Mg₂Hf₂SbAs (Cmcm), +1% biaxial strain in the (001) plane
functional: r²SCAN
cell volume per atom: 21.9 Å³ per atom

Sn2CrTe2F2 (P-4m2)
functional: HSE06
remark: not the ground state
magnetization M: 0.00 μ_B/atom

MgPd₂Ag (Fm-3m)
functional: r²SCAN
K0: 123 GPa

Mg4SnSiO8 (P3m1)
functional: optPBE-vdW
calculated energy band gap: 2.88 eV

SrCaPb (Pnma), +1.2% shear strain between [010] and [001]
functional: mBJ
CBM effective mass: 0.28 m_0

PbTaNbV₂O₁₁ (R3m), +1% biaxial strain in the (0001) plane
functional: HSE06
calculated lowest direct band-gap energy E_dir: 3.853 eV

Mg₃ZnHg₂S₄Se₂ (P1)
functional: PET-OMAD-S (machine-learned potential)
remark: without LO-TO splitting
highest Γ-point phonon frequency: 351 1/cm

Ni5Ag4 (I4/m)
functional: EAM (force field)
cell volume per atom: 14.4 Å³ per atom

C₁₈H₄F₄N₄S₄ (P-1), at 1.5 GPa
functional: rVV10
cell volume per atom: 11.1 Å³ per atom
lab value: C18H4F4N4S4 (P-1) at ambient pressure: volume 12.15 Å³/atom (93 K, diffraction)

Ru₄Zn₃Sn (I4/mmm)
functional: r2SCAN+rVV10
mean density of states in a window of roughly ±0.2 eV centred on EF: 1.328 states/eV per atom

Sc₆IrCo₅ (Cmmm), +4.5% uniaxial strain along [001]
functional: r²SCAN
mean density of states in a window of roughly ±0.4 eV centred on EF: 0.534 states/eV per atom
spin polarisation near the Fermi level: -19.00 %

Ni₄GeSi (P4/mmm)
functional: PBEsol
mean density of states in a window of roughly ±0.2 eV centred on EF: 0.361 states/eV per atom

GdNiPd₃In (R3m)
functional: r²SCAN
mean density of states in a window of roughly ±0.2 eV centred on EF: 0.506 states/eV per atom
spin polarisation near the Fermi level: 12.65 %
highest spin magnetic moment among all atomic sites: 6.825 μB

Ti₄Ru₂CoCu (Amm2)
functional: TM
remark: doubtful: it includes the strain energy of another functional's geometry
E_f: -0.46 eV atom⁻¹

zinc sulfide (P6₃mc)
functional: PBEsol
cell volume per atom: 19.2 Å³ per atom
lab value: ZnS (16-layer polytype, P63mc): volume 19.78 Å³/atom (diffraction)

Ta₇Rh₆ (R-3m)
functional: r²SCAN
E_f: -0.45 eV atom⁻¹

PbMgSeTe (P2/m)
functional: r²SCAN
direction-averaged hole mass mh (harmonic mean): 0.289 m_0

TiVO₄ (Cmmm)
functional: PBEsol
mass density: 4.488 g/cm3
avg. NN distance rNN: 1.920 angstrom

Zr₂PdSi₂ (Immm), +2% uniaxial strain along [010]
functional: MS1
cell volume per atom: 17.1 Å³ per atom

PbFBr (Cmcm), started as Cmcm
functional: r2SCAN+rVV10
E_f: -1.90 eV atom⁻¹

RbCuSi2 (P42/mmc)
functional: HSE06
calculated energy band gap: 1.28 eV

Sr₂MgH₆ (P-3m1), +1% uniaxial strain along [11-20]
functional: HSE06
remark: doubtful
CBM effective mass: 0.39 m_0

ZrV₃O₈ (Cm)
functional: r²SCAN
E_f: -2.89 eV atom⁻¹

purple plague (AuAl₂), +1.5% shear strain between [001] and [110]
functional: MACE-MPA-0 (machine-learned potential)
strain energy: 0.758 meV per atom
τ: 0.872 GPa